Calculated properties

A sheet of SeSn2Te was studied in GW (G₀W₀@r²SCAN), where its calculated E_g^dir equals 1.678 eV.
C6H4INO2 in P-1, no. 2 (at 1.5 GPa) was studied in r²SCAN+D3(BJ), where its calculated E_g^dir equals 2.566 eV.
Within B3PW91, Cu2GeSe8SiTl2 in C2, no. 5 is found to have a calculated E_g^dir of 1.473 eV.
Within DD-RSH-CAM, the scandium bismuth gallium oxide ScBiGa2O6 in P-3, no. 147 is found to have a calculated E_g^dir of 4.533 eV.
Within HSE, PdSiSe3 in C2/m (-1% uniaxial strain along [100]) is found to have a calculated E_g^dir of 2.083 eV.
C11H17NSe3 in P1 was studied in HSE06+D3 (remark: doubtful: the cell isn't fully relaxed), where its calculated E_g^dir equals 3.745 eV and its hole eff. mass (directional harmonic avg.) equals 5.795 mₑ.
the cesium palladium mercury bromide Cs2PdHgBr6 in I4/mmm, no. 139 (-3% uniaxial strain along [100]) was studied in HSE, where its calculated E_g^dir equals 2.614 eV, its E_strained − E_unstrained equals 1.371 meV atom⁻¹ and its applied uniaxial stress (σ > 0 for tension) equals -0.405 GPa.
Within HSE, K2SrTa2O7 in I4/mmm (-1% uniaxial strain along [110]) is found to have a calculated E_g^dir of 4.141 eV, a hole eff. mass (directional harmonic avg.) of 1.913 mₑ, an E_strained − E_unstrained of 0.991 meV atom⁻¹ and an applied uniaxial stress (σ > 0 for tension) of -2.196 GPa.
Experimentally, RbCdCO3F (P-6m2) has an optical gap of 5.05 eV (powder, diffuse reflectance). Within HSE06@PBE, RbCdCO3F in P-6m2 is found to have a calculated E_g^dir of 3.512 eV.
Within LDA, CaF6Si in R-3, no. 148 is found to have a calculated E_g^dir of 7.252 eV.
Measurements on Se2W (P63/mmc) find a smallest direct gap of 1.69 eV (as the energy of the A exciton, extrapolated to 0 K, by reflectance contrast spectroscopy, on a flake 20 nm thick). Within HSE, 2H-Se2W in P6_3/mmc, no. 194 (+1.12% shear strain between [11-20] and [1-100]) is found to have a calculated E_g^dir of 1.929 eV.
C3H7NO2Se in P2_12_12_1, no. 19 was studied in HSE12s, where its calculated E_g^dir equals 5.656 eV.
Mg4PbS3Se2 in I4mm, no. 107 was studied in r²SCAN, where its calculated E_g^dir equals 1.408 eV.
the cadmium gallium selenide CdGa4Se7 in C2/c, no. 15 was studied in GW (G₀W₀@r²SCAN), where its calculated E_g^dir equals 1.029 eV.
Within HSE, Br7ClNb2 in Cm, no. 8 is found to have a calculated E_g^dir of 1.833 eV.
SrAg2SnS4 in I222 was studied in N12-SX, where its calculated E_g^dir equals 1.881 eV.
Within HSE06+D3, C8H8ClNO6 in P-1, no. 2 (at 6 GPa) is found to have a calculated E_g^dir of 3.758 eV and a hole eff. mass (directional harmonic avg.) of 2.771 mₑ.
C24H28N2O4 in C2/c, no. 15 (at 3 GPa) was studied in SCC-DFTB+LJ (tight binding), where its calculated E_g^dir equals 1.898 eV.
Within HSE, C3Si2 in C2/m, no. 12 is found to have a calculated E_g^dir of 2.572 eV and a median optical excitation energy of 7.115 eV.
KLi3Ta4O12 in Im-3 was studied in DD-r²SCANH, where its calculated E_g^dir equals 5.000 eV.
Within HSE, SbAsTe3 in P21/m is found to have a calculated E_g^dir of 0.840 eV.
C3HClTe3 in P2_1/c, no. 14 was studied in evGW0@r²SCAN, where its calculated E_g^dir equals 2.046 eV.
Within HSE, the lead lanthanum oxide PbLa2O4 in Fd-3m, no. 227 (on the lattice of BaLa2O4) is found to have a calculated E_g^dir of 4.116 eV.
C10H6Cl2N2S2 in P-1 (at 1 GPa) was studied in rVV10, where its calculated E_g^dir equals 2.171 eV.
Within HSE, InGa3Al2As2Sb4 in P1 (+1% uniaxial strain along [010]) is found to have a calculated E_g^dir of 0.956 eV, an E_strained − E_unstrained of 0.881 meV atom⁻¹ and an applied uniaxial stress (σ > 0 for tension) of 0.911 GPa.
Within r²SCAN, Mg2AlSbN4 in Pmn21 is found to have a calculated E_g^dir of 2.263 eV.
When unstrained Ga2O3 (α (corundum), R-3c) is measured, the smallest direct gap is 5.3 eV. alpha-Ga2O3 (+2.25% shear strain between [11-20] and [1-100]) was studied in HSE, where its calculated E_g^dir equals 4.759 eV and its median optical excitation energy equals 11.90 eV.
RbVBr6 in F-43m was studied in HSEsol, where its calculated E_g^dir equals 1.319 eV and its median optical excitation energy equals 2.709 eV.
Within HSE, the cesium niobium oxide Cs3NbO4 in Imm2, no. 44 is found to have a calculated E_g^dir of 4.775 eV.
C8H5ClN4 in P-1, no. 2 (+0.5% biaxial strain in the (001) plane) was studied in DD-r²SCANH, where its calculated E_g^dir equals 5.399 eV.
Within LAK, the zirconium titanium selenide Zr3TiSe8 in P-43m, no. 215 is found to have a calculated E_g^dir of 0.664 eV.
Within HSE12, Al3As4Ga4Sb3 in Imm2, no. 44 is found to have a calculated E_g^dir of 1.270 eV.